Simulation summary

Calculations on H2 Hf1 Se1 (R3m, no. 160) with MACE-MPA-0 (machine-learned potential) (remark: without LO-TO splitting) yield a highest-frequency Γ mode without LO–TO splitting of 1225 cm⁻¹. With MACE-MPA-0 (machine-learned potential), we obtain for Al1 Co1 Mn2 (F-43m, no. 216) (+1% uniaxial strain along [001], other dimensions held) (remark: without LO-TO splitting) a highest-frequency Γ mode without LO–TO splitting of 272 cm⁻¹. With PET-OMAD-S (machine-learned potential), we obtain for Ga2 Si1 Sn1 Sr3 (Imm2, no. 44) (+1.5% shear strain between [001] and [100]) (remark: without LO-TO splitting) a highest-frequency Γ mode without LO–TO splitting of 276 cm⁻¹. With LDA, we obtain for K1 Lu1 O2 (P63/mmc, no. 194) (remark: without LO-TO splitting) a highest-frequency Γ mode without LO–TO splitting of 516 cm⁻¹. With PET-OMat-S (machine-learned potential), we obtain for Al5 As2 Ga2 Sb5 (R3m, no. 160) (+1.2% uniaxial strain along [0001]) (remark: without LO-TO splitting) a highest-frequency Γ mode without LO–TO splitting of 342 cm⁻¹. Calculations on CsCl-type FeSi (-2% biaxial strain in the (111) plane) with PBEsol (remark: without LO-TO splitting) yield a highest-frequency Γ mode without LO–TO splitting of 374 cm⁻¹. Experiment gives unstrained FeSi (cubic B20, P213) a highest zone-centre phonon of 454 cm⁻¹ (single crystal, 4 K, far-infrared reflectivity). With HSEsol, we obtain for Mg1 Nb2 Ni3 (P4/mmm, no. 123) (remark: without LO-TO splitting) a highest-frequency Γ mode without LO–TO splitting of 294 cm⁻¹. With PBEsol, we obtain for 2H-SiC (-4.5% uniaxial strain along [0001]) (remark: without LO-TO splitting) a highest-frequency Γ mode without LO–TO splitting of 898 cm⁻¹. Experimentally, unstrained SiC (3C (zinc blende), F-43m) has a highest zone-centre phonon of 797.5 cm⁻¹ (292 K, FTIR reflectance). Calculations on Li2O (P42/mnm) with PBEsol (remark: without LO-TO splitting) yield a highest-frequency Γ mode without LO–TO splitting of 702 cm⁻¹. As measured, Li2O (antifluorite, Fm-3m) has a highest zone-centre phonon of 520 cm⁻¹ (powder, Raman spectroscopy). Calculations on Ba4O3F (Pm-3m) with SevenNet-0 (machine-learned potential) (remark: without LO-TO splitting) yield a highest-frequency Γ mode without LO–TO splitting of 190 cm⁻¹. With PET-MAD-S 1.6 (machine-learned potential), we obtain for Ir5 Pt1 (Cmmm, no. 65) (remark: without LO-TO splitting) a highest-frequency Γ mode without LO–TO splitting of 193 cm⁻¹. Calculations on Co1 Ni4 Pd1 (Cmmm, no. 65) with r²SCAN (remark: without LO-TO splitting) yield a highest-frequency Γ mode without LO–TO splitting of 275 cm⁻¹. With LDA, we obtain for Ag1 Sn2 Te3 (Immm, no. 71) (+1% uniaxial strain along [010]) (remark: without LO-TO splitting) a highest-frequency Γ mode without LO–TO splitting of 124 cm⁻¹. With PBEsol, we obtain for Zr5Ru3 (P4/mmm) (-2.25% uniaxial strain along [110]) (remark: without LO-TO splitting) a highest-frequency Γ mode without LO–TO splitting of 247 cm⁻¹. Calculations on NbPdGa (I4mm) with SevenNet-l3i5 (machine-learned potential) (remark: without LO-TO splitting) yield a highest-frequency Γ mode without LO–TO splitting of 236 cm⁻¹. Calculations on Al2 As1 P1 (R-3m, no. 166) with r²SCAN (remark: without LO-TO splitting) yield a highest-frequency Γ mode without LO–TO splitting of 358 cm⁻¹. With BEEF-vdW, we obtain for Cd1 Ga2 Zr1 (P4/mmm, no. 123) (remark: without LO-TO splitting) a highest-frequency Γ mode without LO–TO splitting of 205 cm⁻¹. With PBEsol, we obtain for Mg3STe2 (P-3m1) (+1% biaxial strain in the (10-10) plane) (remark: without LO-TO splitting) a highest-frequency Γ mode without LO–TO splitting of 299 cm⁻¹. Calculations on As4 Pb3 (P-43m, no. 215) with PBEsol (remark: without LO-TO splitting) yield a highest-frequency Γ mode without LO–TO splitting of 174 cm⁻¹. With LDA, we obtain for CdZn3S3Se (R3m) (remark: without LO-TO splitting) a highest-frequency Γ mode without LO–TO splitting of 350 cm⁻¹. Calculations on Ag3 Cu3 Nb1 Ta1 (P4mm, no. 99) with r²SCAN (remark: without LO-TO splitting) yield a highest-frequency Γ mode without LO–TO splitting of 231 cm⁻¹. Calculations on BaCaOTe (P63mc) with SevenNet-0 (machine-learned potential) (remark: without LO-TO splitting) yield a highest-frequency Γ mode without LO–TO splitting of 529 cm⁻¹. With r²SCAN, we obtain for N2 Nb1 Zr1 (P4/mmm, no. 123) (remark: without LO-TO splitting) a highest-frequency Γ mode without LO–TO splitting of 516 cm⁻¹. With r²SCAN, we obtain for N3 Ta4 (I4/mmm, no. 139) (+2.4% uniaxial strain along [001]) (remark: without LO-TO splitting) a highest-frequency Γ mode without LO–TO splitting of 559 cm⁻¹.